Calculated properties

Q: What does r²SCAN+rVV10 give for Ti2Pt2GeSi (R3m)?
A: The mean atomic volume is 17 Å3/atom.

Task: estimate the SOGGA result for AlCo2Ga (Fm-3m).
Answer: N(E) within ~0.2 eV of E$_{F}$ 0.576 states/eV per atom and average band velocity magnitude at E$_{F}$ 2.807 10⁵ m/s

Task: estimate the PBEsol+D3(BJ)-ATM result for tetragonal Ga$_{2}$MgS$_{4}$ (P$\bar{4}$2m).
Answer: elastic stiffness constant C$_{33}$ 63.24 GPa, elastic stiffness constant C$_{44}$ 26.53 GPa, Poisson's ratio (Voigt–Reuss–Hill average) 0.301, longitudinal acoustic velocity (polycrystalline average) 4.961 km/s, S-wave velocity of the polycrystalline material 2.647 km/s and Debye temperature Θ$_{D}$ from the average sound velocity 319.6 K

Q: What does MS2 give for TaNbMoNi (F-43m) (on the lattice of TaNbMoRh)?
A: The N(E) within ~0.2 eV of E$_{F}$ is 1.007 states/eV per atom, the average band velocity magnitude at E$_{F}$ is 2.873 10⁵ m/s, the spin polarisation in the vicinity of the Fermi level is -13.61 % and the maximum site-projected spin moment is 0.666 Bohr magnetons.

Q: What does PET-OMAD-S+D3(BJ) (machine-learned potential) give for monoclinic Cs$_{2}$TeBr$_{4}$I$_{2}$ (C2/m)?
A: The Voigt–Reuss–Hill shear modulus is 8.72 GPa, the aggregate Young's modulus Y (VRH) is 22.71 GPa, the Poisson's ratio (Voigt–Reuss–Hill average) is 0.303, the longitudinal acoustic velocity (polycrystalline average) is 2.468 km/s, the S-wave velocity of the polycrystalline material is 1.313 km/s and the Debye temperature Θ$_{D}$ from the average sound velocity is 133.2 K.

Q: What does PBEsol+DMFT give for tetragonal HgRhZr$_{2}$ (P4/mmm)?
A: The highest long-lived on-site d-electron moment in the paramagnetic (PM) phase is 0.105 Bohr magnetons, the instantaneous d-shell moment (maximum over sites) is 1.242 Bohr magnetons and the quasiparticle mass enhancement factor m*/m$_{b}$ is 1.032.

Task: estimate the DFT-PBEsol result for rhombohedral Bi (R$\bar{3}$m) (+3% [1$\bar{1}$00] uniaxial strain) (remark: doubtful: it relaxed to a cell whose proportions differ from the given one's by over 8%; without LO-TO splitting).
Answer: maximum zone-center phonon frequency (no LO-TO splitting) 96 cm-1
When unstrained Bi (rhombohedral (A7), R-3m) is measured, the highest zone-centre phonon is 98 cm⁻¹ (Raman).

Task: estimate the HSE06+D3(BJ) result for rhombohedral GeSbSe$_{3}$ (R$\bar{3}$).
Answer: mean atomic volume 25 Å3/atom

Q: What does SevenNet-0 (machine-learned potential) give for rhombohedral Mg$_{5}$Se$_{4}$Te (R3m)?
A: The mean atomic volume is 28 Å3/atom.

Q: What does DFT-r2SCAN give for skutterudite CoSb$_{3}$?
A: The calculated smallest valence-to-conduction band gap at the same k-point is 0.432 eV.
Measurements on it find a band gap of 0.2 eV (skutterudite, approximate value).

Q: What does DFT-r2SCAN give for WC-type ZrS?
A: The calculated band-gap energy is 0.0 eV.
When ZrS (NaCl type, Fm-3m) is measured, the band gap is 0 eV (a metal, no gap).

Q: What does DFT-HSE06 give for Sc2OS (R-3m)?
A: The N(E) within ~0.2 eV of E$_{F}$ is 0.103 states/eV per atom.

Task: estimate the PET-OMAD-S (machine-learned potential) result for Y2InAlN4 (P3m1).
Answer: mean atomic volume 15 Å3/atom

Q: What does PET-OMAD-S (machine-learned potential) give for orthorhombic Zn$_{4}$CdSSe$_{4}$ (Imm2)?
A: The mean atomic volume is 23 Å3/atom.

Q: What does DFT-r2SCAN give for rhombohedral Ga$_{3}$InZn$_{2}$O$_{8}$ (R$\bar{3}$m)?
A: The density ρ is 6.339 g/cc, the mean distance to the closest neighbouring atom is 1.999 Å, the unit cell dimension a is 5.946 Å, the unit-cell parameter c is 14.96 Å and the average of the 6 shortest interatomic distances from the Ga site is 2.005 Å.

Q: What does DFT-PBEsol give for CuAuIn4 (P4/mmm)?
A: The N(E) within ~0.4 eV of E$_{F}$ is 0.311 states/eV per atom and the Γ-point frequency of the computational cell's topmost phonon branch is 169.6 cm-1.

Q: What does DFT (LDA) give for triclinic CaKI$_{2}$Br (P1) (remark: doubtful)?
A: The hole eff. mass (directional harmonic avg.) is 1.501 m₀.

Task: estimate the DFT-PBEsol result for MoPt3 (R-3m) (remark: without LO-TO splitting).
Answer: maximum zone-center phonon frequency (no LO-TO splitting) 238 cm-1

Task: estimate the MACE-MPA-0 (machine-learned potential) result for YAuSi (P63mc).
Answer: mean atomic volume 21 Å3/atom
When it is measured, the volume is 20.03 Å³/atom (diffraction).

Task: estimate the DFT-PBEsol result for fluorite-type SiO$_{2}$ (Fm$\bar{3}$m).
Answer: frequency of the lowest Γ-point optical mode (negative values denote imaginary frequencies) 286.8 cm-1

Task: estimate the PET-OMat-S (machine-learned potential) result for orthorhombic WLaO$_{4}$ (Cmmm).
Answer: mean atomic volume 15 Å3/atom

Q: What does WC give for MgYZnGe2 (P3m1)?
A: The mean atomic volume is 21 Å3/atom.

Task: estimate the MGGAC result for HfSn3S3Se5 (P3m1).
Answer: calculated band-gap energy 1.3 eV

Task: estimate the PET-OMat-S (machine-learned potential) result for tetragonal Zn$_{2}$Ti$_{3}$Ge (P4/mmm).
Answer: E$_{form}$ -0.3 eV/atom

Task: estimate the PET-OMat-S (machine-learned potential) result for tetragonal Rh$_{6}$TaHf (P4/mmm).
Answer: mean atomic volume 15 Å3/atom

Task: estimate the PET-OMat-S (machine-learned potential) result for hexagonal W$_{3}$Te$_{4}$ (P6$_{3}$/m) (-3% [1$\bar{1}$00] uniaxial strain).
Answer: mean atomic volume 25 Å3/atom

Q: What does DFT-HSE06 give for trigonal Ti$_{3}$S$_{3}$Se$_{2}$Te (P3m1)?
A: The N(E) within ~0.2 eV of E$_{F}$ is 0.194 states/eV per atom.

Task: estimate the DFT-r2SCAN result for rhombohedral Hg$_{7}$S$_{4}$Se$_{3}$ (R3m).
Answer: mean atomic volume 28 Å3/atom

Q: What does DFT-PBEsol give for monoclinic InAgMg$_{2}$S$_{4}$ (Cm)?
A: The bulk elastic modulus is 55 GPa.

Task: estimate the DFT-PBEsol result for orthorhombic ZnHgBeS$_{3}$ (Imm2) (+1.5% biaxial strain parallel to (100)) (remark: without LO-TO splitting).
Answer: maximum zone-center phonon frequency (no LO-TO splitting) 532 cm-1

Task: estimate the MACE-MPA-0 (machine-learned potential) result for rhombohedral NiPdO$_{2}$ (R$\bar{3}$m) (-1% biaxial strain parallel to (0001)).
Answer: elastic strain energy 1.144 meV/atom and average of the two in-plane principal stresses (tension taken as positive) -1.582 GPa

Task: estimate the DFT-PBEsol result for monoclinic SnSi$_{7}$ (Cm) (-0.8% biaxial strain parallel to (001)).
Answer: frequency of the lowest Γ-point optical mode (negative values denote imaginary frequencies) 60.76 cm-1